## huntite-type YFe$_3$B$_4$O$_{12}$ [R32, no. 155]
r²SCAN results
remark: not the ground state
largest spin moment on one atom: 4.164 μB

## TaW$_2$Mo(001) surface [C2/c, no. 15], film thickness 6.8 Å
r2SCAN+rVV10 results
remark: doubtful: it includes the strain energy of another functional's geometry
surface energy: 3.6 J/m²

## RbAgHfTe$_3$(010) surface [P2$_1$/m, no. 11], film thickness 4.2 Å
HSEsol results
ionization energy: 5.8 eV

## SnPtS$_2$Se$_2$ [Pm, no. 6], substitutional phosphorus on the selenium site (next to 2 Pt and 1 Sn), 1 out of 8
GGA-PBE results
calculated gap between filled and empty levels: 0.000 eV

## PtTe [R-3m], neutral Pt vacancy, 28-atom cell, Pt-rich
MACE-MPA-0 (machine-learned potential) results
remark: doubtful: it includes the strain energy of another functional's geometry
formation energy: 1.8 eV

## V2TaAsS6 [Cm], sheet, 1 layer
PBE+D3(BJ) results
remark: doubtful
ionization energy: 3.8 eV

## ordered W$_{0.5}$Mo$_{0.5}$S$_2$ [Pmma, no. 51], two-dimensional (2D) nanosheet, 2-layer
LDA results
ionization energy: 5.6 eV

## rocksalt lithium fluoride(001) surface, film thickness 22.0 Å
GGA-PBE results
ionization energy: 7.5 eV
observed: LiF (Fm-3m): ionisation energy 12.3 eV (approximate; called work function, vacuum level to valence band top)

## α-tin monoxide [P4/nmm, no. 129], substitutional hydrogen on the oxygen site, -0.75% equibiaxial strain parallel to (001), H doping level 12.5%
PBEsol+D3(BJ) results
density of states within about 0.4 eV of the Fermi level: 0.170 states/eV per atom

## W3MoS3Se5 [P3m1], P substituting for Se (site 4 of 5), 1 in 15
PBE+D3(BJ) results
calculated gap between filled and empty levels: 0.000 eV

## 24H-CdI2 [P3m1]
PBE+D3(BJ) results
calculated smallest direct gap: 2.357 eV
observed: CdI2 (P63mc): smallest direct gap 3.8 eV (at an unstated temperature, by optical reflectivity, on a single crystal)

## ordered PbS$_{0.5}$Te$_{0.5}$ [Pmm2, no. 25]
GGA-PBEsol results
volume: 30 Å³ per atom

## ordered In$_{0.5}$Ga$_{0.5}$Te [P6$_3$mc, no. 186], two-dimensional (2D) nanosheet, 2-layer
r2SCAN+D3(BJ)-ATM results
remark: doubtful
electron affinity: 3.9 eV

## Lu$_2$MgS$_4$ [Fd$\bar{3}$m, no. 227]
SevenNet-l3i5 (machine-learned potential) results
formation energy: -1.9 eV per atom

## Be2Si2As3P [Pm], neutral As vacancy (site 2 of 3), 32-atom cell, from the pure elements
GGA-PBE results
remark: doubtful: it includes the strain energy of another functional's geometry
formation energy: 2.2 eV

## zinc germanium nitride(010) surface [P2$_1$/c, no. 14], film thickness 9.6 Å
GGA-PBEsol results
electron affinity: 4.3 eV

## Ge$_2$Si$_3$C$_3$Sn$_2$(11$\bar{2}$0) surface [R3m, no. 160], film thickness 3.6 Å
GGA-PBE results
electron affinity: 4.0 eV

## ordered Hf$_{0.25}$Ti$_{0.75}$O$_2$ [Pm, no. 6]
GGA-PBEsol results
lattice constant a: 6.034 Å
lattice constant b: 3.790 Å
lattice constant c: 9.143 Å

## wurtzite copper(I) chloride(10$\bar{1}$0) surface, film thickness 13.2 Å
GGA-PBEsol results
remark: doubtful: the cells may differ in a second way, such as a distortion that only some of them made, so their differences needn't come from the stated change
ionization energy: 5.4 eV

## BaAgAs [P6$_3$/mmc, no. 194]
LDA results
remark: doubtful: it includes the strain energy of another functional's geometry
formation energy: -0.8 eV per atom

## GaScAl$_2$O$_6$ [R3, no. 146]
GGA-PBEsol results
formation energy: -2.9 eV per atom

## ZrTi$_2$SnTe$_8$ [P2/m, no. 10], neutral tellurium-on-titanium antisite, supercell size: 24 atoms
PBE+D3(BJ) results
density of states within about 0.4 eV of the Fermi level: 0.510 states/eV per atom

## sodium nitrite(100) surface [Imm2, no. 44], film thickness 7.1 Å
GGA-PBEsol results
calculated smallest direct gap: 2.586 eV
observed: bulk NaNO2 (Imm2): optical gap 3.22 eV (77 K, optical absorption onset)

## tetragonal γ-lithium aluminate(001) surface, film thickness 9.4 Å
GGA-PBE results
ionization energy: 6.3 eV

## Al3InN4 [Pm-3m], Pb substituting for In, 1 in 4
GGA-PBE results
substitution energy: 4.3 eV

## SbNbS4 [P2/m], sheet, 1 layer
GGA-PBE results
remark: doubtful: it includes the strain energy of another functional's geometry
formation energy: -0.6 eV per atom

## ordered Hf$_{0.5}$Zr$_{0.5}$GeO$_4$ [C2, no. 5], substitutional aluminum on the germanium site (site 1 of 2), 1 out of 4
GGA-PBEsol results
remark: doubtful: it relaxed to a cell whose proportions differ from the given one's by over 8%
net spin moment of the cell: 1 μB
largest spin moment on one atom: 0.099 μB

## WSiC$_2$ [R3m, no. 160], substitutional aluminum on the silicon site, 1 out of 7
optB88-vdW results
remark: doubtful: it includes the strain energy of another functional's geometry
substitution energy: -0.4 eV

## cubic strontium fluoride(311) surface [Fm$\bar{3}$m, no. 225], film thickness 10.4 Å
GGA-PBEsol results
electron affinity: 1.5 eV

## ordered Mg$_{0.2}$Zn$_{0.8}$S(100) surface [I$\bar{4}$, no. 82], film thickness 8.6 Å
PBE0@PBE results
ionization energy: 7.2 eV

## ZrNbZn2 [Amm2]
MACE-MPA-0 (machine-learned potential) results
volume: 17 Å³ per atom

## ordered In$_{0.75}$Al$_{0.25}$N [Pmc2$_1$, no. 26]
GFN1-xTB (tight binding) results
volume: 16 Å³ per atom